DFT results

FrNbN2 (space group Fd-3m)
functional: LDA+SOC
remark: without LO-TO splitting
top zone-centre optical mode: 1086 1/cm

Ir4Ni (space group R-3m)
functional: PET-OMat-S (machine-learned potential)
remark: without LO-TO splitting
top zone-centre optical mode: 252 1/cm

CsAuF6 (space group R-3)
functional: GGA-PBEsol
remark: without LO-TO splitting
top zone-centre optical mode: 614 1/cm
experiment: highest zone-centre phonon 640 cm⁻¹ (powder, infrared absorption)

Ti2Se (space group P6_3/mmc), lattice fixed to that of Ti2S
functional: HISS
remark: without LO-TO splitting
top zone-centre optical mode: 410 1/cm